Simulation summary

## Ti3TaC2 in R-3m
DFT-r2SCAN results
bulk modulus: 167 GPa

## LaGaGe2O7 in P2_1/c
DFT-HSE06 results
computed least direct gap: 5.13 eV

## Ta2MnFe3 in P63/mmc, double counting: fixed, kelvin: 600
r2SCAN+DMFT at 600 K with a fixed double counting, paramagnetic results
paramagnet's gap by DMFT: 0.0 eV

## Mn2ZnN in Cmcm
DFT-r2SCAN results
shear modulus: 87 GPa
Young's modulus: 203 GPa

## ScPd3Au2 in Cmmm
RPA on RPBE's orbitals, for r2SCAN's lowest face results
surface energy by the RPA: 1.48 J/m²

## Pt2Zn11 in I-43m, no spin
DFT-r2SCAN results
formation energy: -0.31 eV/atom

## Sr2VN3 in C2/c
DFT-r2SCAN results
volume: 16.1 Å³/atom

## RbBiTe2 in R-3m
r2SCAN+rVV10 results
shear modulus: 17 GPa
Young's modulus: 42 GPa

## CaBiTaO5 in Pbca
the study of doping limits (r2SCAN, against HSE06's band edges) results
n-type doping limit below the conduction-band bottom: 1.60 eV
p-type doping limit above the valence-band top: 1.47 eV

## Bi2Ti4O11 in C2/m, Ca on Ti's site
the study of a defect in HSE06 (with r2SCAN's lattice and size correction) results
defect's acceptor level by HSE06, above the valence-band top: 0.97 eV
defect's deepest level by HSE06, from the nearer band edge: 0.97 eV

## CaRh2Sn2 in P4/nmm
DFT-r2SCAN results
net magnetic moment: 0.00 μB/atom

## 2H-gallium monosulfide, neutral S vacancy defect
r2SCAN+rVV10 results
change of the net moment by a vacancy: 0.00 μB

## Ti15RuS32 in R-3m, (10-11) surface
DFT-r2SCAN results
surface energy: 0.44 J/m2

## Cu3POSe3 in Cm
DFT-HSE06 results
net magnetic moment: 0.00 μB/atom

## η-Nb3Ni2Si(1 1 0) surface
DFT-r2SCAN results
remark: on the Ni side of (110), next to Nb, at a higher saddle than the lowest, with the bond at 1.16 Å
transition-state energy for splitting H2O in r2SCAN: -0.954 eV

## platinum monosulfide(1 2 1) surface in P4_2/m
RPBE results
adsorption energy of H by RPBE: -0.29 eV
adsorption energy of OH by RPBE: 0.56 eV
adsorption energy of H less that of OH by RPBE: -0.85 eV

## Sc7V9O24(1 1 1) surface in P1, on: cation
r2SCAN+U results
remark: with the H2O split
adsorption energy of H2O on a metal or metalloid ion: -1.73 eV
adsorption energy of H2O on a metal or metalloid ion less that of NH3: -0.71 eV

## YCuTe2 in C2/m
DFT-HSE06 results
computed least direct gap: 1.14 eV
computed band gap with spin-orbit coupling: 0.77 eV
measured: YCuTe2 (low-temperature trigonal, P-3m1): band gap 0.6 eV (ceramic)

## Y3InO in Pm-3m
r2SCAN+rVV10 results
net magnetic moment: 0.00 μB/atom

## YAg4Ir3(SO4)8 in C2/m
DFT-HSE06 results
computed band gap with spin-orbit coupling: 3.55 eV
density: 4.71 g/cm³
energy above competing phases: 13 meV/atom

## strontium orthoplumbate in Pbam
r2SCAN+rVV10 results
density: 6.84 g/cm³
energy above competing phases: -39 meV/atom
cohesive energy: 4.96 eV/atom

## K2HgO2 in I4/mmm, (110) surface
r2SCAN+rVV10 results
ionization energy: 4.29 eV

## Ca2GaSi in Amm2, (001) surface
RPA, on RPBE's structures results
adsorption energy of CO in the RPA: -0.23 eV

## SrSi7N10 in Pc
r2SCAN+rVV10 results
net magnetic moment: 0.00 μB/atom

## NdNi2Sn2(2 0 1) surface in P4/nmm, NSP calculation
DFT-r2SCAN results
surface energy: 1.24 J/m2

## Pu2Ni2Sn in P4/mbm
r2SCAN+rVV10 results
largest atomic moment: 4.59 μB
magnetisation: 0.00 T
size of the spin polarisation at Fermi level: 0.00 %
lead of parallel spins over the best other order: -16 meV per magnetic atom

## SrMg12Zn23O36(0 1 0) surface in Cm
DFT-r2SCAN results
surface energy: 1.16 J/m2

## Mn2HfS6 in P-3m1
r2SCAN+rVV10 results
remark: the magnetic order is undecided
largest atomic moment: 3.13 μB
magnetisation: 0.40 T
lead of parallel spins over the best other order: 0.0 meV per magnetic atom

## cubic BaNbO3
DFT-PBEsol results
volume: 13.5 Å³/atom
measured: volume 13.18 Å³/atom (diffraction)

## calcium scandium oxide in Pnma
PBEsol ΔSCF, scaled to measurement results
estimated energy of Ce³⁺'s lowest 4f-5d absorption: 2.54 eV

## Co7Ga3 in C2/m, double counting: fixed, kelvin: 600
r2SCAN+DMFT at 600 K with a fixed double counting results
magnetic ions' share of the states at the poorer edge of the gap by DMFT, taken as 0 if there is no gap or a wide band sets it: 0.00 %

## potassium yttrium diphosphate in C2/c
DFT-r2SCAN results
volume: 14.7 Å³/atom